When TiMnCoSn (space group F-43m) is calculated with PBEsol, the volume is 13.4 Å³/atom.

When orthorhombic Ca8BiAs3O2 (space group Amm2) is calculated with SevenNet-l3i5+D3(BJ) (machine-learned potential), the volume is 23.2 Å³/atom.

When monoclinic Fe4RhPt (space group P2/m) is calculated with r2SCAN, the volume is 13.0 Å³/atom.

We ran PET-OMat-S (machine-learned potential) on HfNi3 (space group Pmmn) and found that its volume is 13.0 Å³/atom.

When CdMg2ZnTe4 (space group Pmm2) is calculated with HSE06, the volume is 32.8 Å³/atom.

When V3SiC (space group Pnma) is calculated with PET-OMAD-S (machine-learned potential), the volume is 11.2 Å³/atom.

When monoclinic antimony selenide (space group P2_1/m) is calculated with r2SCAN, the volume is 29.8 Å³/atom. In experiments on Sb2Se3 (Pnma), the volume is 27.09 Å³/atom (diffraction).

We ran PBEsol on chalcopyrite magnesium silicon nitride (remark: doubtful: it relaxed to a cell whose proportions differ from the given one's by over 8%) and found that its volume is 10.6 Å³/atom.

We ran r2SCAN on Sr2SiO4 (space group P21/m) and found that its volume is 14.8 Å³/atom.

When Fe2Pt2PdNi2 (space group C2/m) is calculated with MACE-MPA-0 (machine-learned potential), the volume is 13.4 Å³/atom.

We ran PBEsol on orthorhombic Zr4VMo5Ir2 (space group Amm2) and found that its volume is 17.1 Å³/atom.

We ran HSE06 on monoclinic Rb2AlInBi2H2 (space group Pm) and found that its volume is 30.0 Å³/atom.

When orthorhombic TiRu4Ge3 (space group Pmmm) is calculated with r2SCAN, the volume is 13.8 Å³/atom.

When orthorhombic ZrHf2S (space group Cmcm) is calculated with mBEEF, the volume is 18.5 Å³/atom.

When monoclinic MoTlOCl4 (space group C2) is calculated with rVV10, the volume is 23.9 Å³/atom.

When Ag7Au (space group P-1) is calculated with r2SCAN, the volume is 17.3 Å³/atom.